Calculated properties

Formula & Space group & Case & Method & Remark & Result & expt. \\
\hline
Ag$_4$CuCo$_3$ & P3m1 & - & HISS & - & calculated band gap 0.00 eV & - \\
Al$_2$Cu$_4$NiTi & Pmmm & biaxial ε$_∥$ = +2%, (010) plane & optB86b-vdW & - & density of states within about 0.2 eV of the Fermi level 0.616 states/eV per atom & - \\
ZrTe$_2$ & P6$_3$mc & +2.4% [11-20] uniaxial strain & rev-vdW-DF2 & - & volume 31.0 Å³/atom & - \\
Nb$_2$S$_2$SeTe & Pm & with the lattice vectors of Ti$_2$S$_2$SeTe & HSE12s & - & calculated band gap 0.00 eV & - \\
Xe & Im-3m & - & HISS+SOC & doubtful: it includes the strain energy of another functional's geometry & energy relative to the fcc structure 2.69 meV/atom & - \\
LiLaTe2 & R-3m & - & WC & - & calculated band gap 0.92 eV & - \\
SnCd$_2$MgSe$_4$ & Imm2 & - & r²SCAN+rVV10 & - & density of states within about 0.2 eV of the Fermi level 0.089 states/eV per atom & - \\
Co$_6$TiTaSc$_4$ & I4/mmm & - & SevenNet-0 (machine-learned potential) & - & elastic constant C44 28.88 GPa; Poisson's ratio (Hill average) 0.401; longitudinal speed of sound in a polycrystal 4.991 km/s; transverse speed of sound in a polycrystal 2.031 km/s; elastic Debye temperature 278.8 K & - \\
C$_{26}$H$_{16}$S$_2$ & P2$_1$/c & - & SevenNet-0+D3(BJ) (machine-learned potential) & - & volume 9.9 Å³/atom & volume 10.47 Å³/atom (296 K, diffraction) \\
Sn$_3$HfO$_8$ & Cmmm & -2.25% biaxial strain in (100), no Poisson relaxation & PBE0@PBE & - & calculated band gap 4.90 eV & - \\
Pt$_3$Fe$_3$Nb$_2$ & Pmmm & - & PBEsol & - & volume 13.8 Å³/atom & - \\
CsScTe$_2$O$_8$ & P-3m1 & with the lattice vectors of ScCsSe$_2$O$_8$ & SCAN & - & calculated smallest direct gap 3.502 eV & - \\
BiRh$_4$P$_3$S$_4$ & R3 & - & PET-OMAD-S+D3(BJ) (machine-learned potential) & - & volume 15.5 Å³/atom & - \\
BiGa$_2$Sr$_2$ & Cmmm & biaxial ε$_∥$ = +1%, (001) plane & HSEsol+SOC & - & volume 29.0 Å³/atom & - \\
Nb$_2$Na$_2$Se$_3$O & P3m1 & - & HSE06 & - & calculated band gap 1.05 eV & - \\
Cd2Hg5S7 & R3m & - & HSE06 & doubtful: it includes the strain energy of another functional's geometry & formation energy -0.36 eV/atom & - \\
LaKO$_2$ & P6$_3$/mmc & - & SevenNet-l3i5 (machine-learned potential) & without LO-TO splitting & highest zone-center phonon 406 cm-1 & - \\
SnTi$_3$ & Cmcm & - & r2SCAN & - & longest distance from Sn to its first shell of neighbours 3.054 Å & - \\
rhombohedral BiAgSe$_2$ & - & under an applied pressure of 1.5 GPa & MN12-L & - & onset of strong absorption (10 per μm) 1.616 eV; reflectance at 589 nm 56.20 %; refractive index at 589 nm 6.375; extinction coefficient at 589 nm 1.957; refractive index at 193 nm 1.117; extinction coefficient at 193 nm 1.527 & - \\
Mo$_2$W$_3$Nb$_3$ & Cmm2 & +1% [100] uniaxial strain & SevenNet-l3i5 (machine-learned potential) & - & volume 16.8 Å³/atom & - \\
CuAlF6 & R-3 & - & PBEsol+DMFT & - & largest lasting moment of a d shell in the paramagnet 1.802 μB; largest instantaneous moment of a d shell 1.848 μB & - \\
BaF2 & P63/mmc & at 16 GPa & PBEsol & - & hole mass (harmonic mean over directions) 1.824 m_e; median energy of the optical transitions 13.14 eV & - \\
Sn$_2$Os$_2$Pu & I4/mmm & - & r2SCAN & - & volume 21.7 Å³/atom & - \\
Zn$_3$Hg$_3$Se$_4$Te$_2$ & Cm & biaxial ε$_∥$ = -0.8%, (100) plane & PBEsol & - & volume 27.2 Å³/atom & - \\
ordered In$_{0.5}$Al$_{0.5}$S & Cm & - & PBEsol & - & bulk modulus 25 GPa & - \\
K6H2ClF3 & Cm & - & HSE06 & - & elastic Debye temperature 290.9 K & - \\
AlNb$_5$C$_2$ & P-6m2 & - & r2SCAN & - & density of states within about 0.2 eV of the Fermi level 0.567 states/eV per atom & - \\
SnCoLaN & P4/nmm & - & MACE-MPA-0 (machine-learned potential) & - & lowest optical phonon at the zone centre (negative if imaginary) 54.98 cm⁻¹ & - \\
IrNaRbF$_6$ & P312 & - & WC & - & magnetic moment 0.11 μB/atom & - \\
NaHTe & P2$_1$/m & - & LDA & without LO-TO splitting & highest zone-center phonon 1932 cm-1 & - \\
ZrAl$_2$SrO$_6$ & R32 & - & LAK & - & volume 10.4 Å³/atom & - \\
TiNb4Pt3 & Cmmm & - & GAM & - & density of states within about 0.2 eV of the Fermi level 0.972 states/eV per atom & - \\